Calculated properties

At the GW (G0W0@HSE06) level, Ba₂YAsO₆ [Fm3̄m] (on the lattice of Ba2ScAsO6) shows a theoretical lowest direct band-gap energy E_dir of 6.785 eV.
At the SG4 level, NiAs-type PtSn (+0.75% biaxial strain in the (0001) plane) shows a lowest q = 0 optical phonon frequency ν_opt (minus sign if imaginary) of 75.01 cm^-1.
At the PBEsol level, Na2TiCrTe4 [P2/m] shows an E_f of -0.60 eV/atom.
According to r2SCAN, Mn₂FeAl [F4̄3m] has an average DOS within approximately ±0.2 eV of the Fermi level of 1.127 states/eV per atom, a ⟨v_F⟩ of 2.514 10⁵ m/s, a spin polarization P close to the Fermi level of -64.07 % and a highest spin magnetic moment among all atomic sites of 3.514 μB.
At the PBEsol level, CaZnOS (calcium zinc oxysulfide) [P6₃mc] (+0.75% uniaxial strain along [11-20]) (remark: without LO-TO splitting) shows a highest-frequency Γ mode without LO–TO splitting of 604 cm^-1.
At the PBEsol level, In (indium metal) [I4/mmm] shows a mean atomic volume of 25.6 A^3/atom. Measurements on it find a volume of 25.49 Å³/atom (diffraction).
At the LDA level, Fe3Si [Fm-3m] (-0.8% uniaxial strain along [001]) shows a mean atomic volume of 10.2 A^3/atom. In the lab, unstrained Fe3Si (Fm-3m) shows a volume of 11.24 Å³/atom (diffraction).
At the LDA level, YHfIrZn [F-43m] shows an average DOS within approximately ±0.2 eV of the Fermi level of 0.625 states/eV per atom and a ⟨v_F⟩ of 3.447 10⁵ m/s.
According to PBEsol, Sc₂ZnIn [P4/mmm] has a compression modulus of 79 GPa.
According to rVV10, I₄BrCl [C2] (remark: doubtful: the cell and its end members may not have kept one structure) has a mixing energy relative to I₂Br and I₂Cl in the C2 structure of 0.788 meV per atom.
According to LAK, AlTe [I4/mcm] (remark: doubtful: it includes the strain energy of another functional's geometry) has an E_f of -0.01 eV/atom.
According to MACE-MPA-0 (machine-learned potential), La₂YTl₃S₃TeSe₂ [P1] has a shear modulus (VRH average) of 15.48 GPa, an E_VRH of 40.13 GPa, a maximum zone-centre phonon frequency ω_max of the modelled cell of 222.7 cm^-1, a mixing energy relative to La₃Tl₃S₃TeSe₂ and Y₃Tl₃S₃TeSe₂ in the Cm structure of 2.404 meV per atom, a ν_VRH of 0.296 and a longitudinal sound velocity v_l (polycrystalline) of 2.987 km s⁻¹.